Formula	Symmetry	System	measured	Method	Result
Sn3TaSe8	P2/m	biaxially strained by +1% in the (010) plane	-	r²SCAN+D3(BJ)	lattice constant a 6.250 Å; lattice constant b 3.716 Å; lattice constant c 13.56 Å; density 6.161 g/cm³; mean distance to the nearest neighbour 2.652 Å; shortest distance from Sn to its first shell of neighbours 2.687 Å
PtCoFe	C2/m	biaxially strained by +2% in the (100) plane	-	DFT-PBEsol	lattice constant a 8.524 Å; lattice constant b 2.694 Å; lattice constant c 7.461 Å; density 13.31 g/cm³; mean distance to the nearest neighbour 2.554 Å; shortest distance from Fe to its first shell of neighbours 2.542 Å
Cr2HoSiC	Cmcm	-	-	DFT-PBE	lattice constant a 3.656 Å; lattice constant b 10.52 Å; lattice constant c 7.236 Å
SnHgCu2S4	I-42m	-	a = 5.58, c = 10.86 Å (single crystal, 296 K, single-crystal XRD), density = 5.66 g/cm³ (tetragonal, calculated from X-ray cell)	DFT-PBE	lattice constant a 5.645 Å; lattice constant c 11.06 Å; density 5.415 g/cm³; mean distance to the nearest neighbour 2.381 Å